DFT results

Task: estimate the DFT-PBEsol result for B4As3Sb in Cm (ε_biax = -3% in the (001) plane, all other strains zero) (remark: without LO-TO splitting).
Answer: highest phonon wavenumber at q = 0 (without LO–TO splitting) 755 cm-1

Q: What does DFT-r2SCAN give for rock-salt ScN in Fm-3m (+2.25% shear strain between [110] and [001]) (remark: without LO-TO splitting)?
A: The highest phonon wavenumber at q = 0 (without LO–TO splitting) is 307 cm-1.
Measurements on ScN (Fm-3m) find a highest zone-centre phonon of 340.7 cm⁻¹ (film, spectroscopic ellipsometry).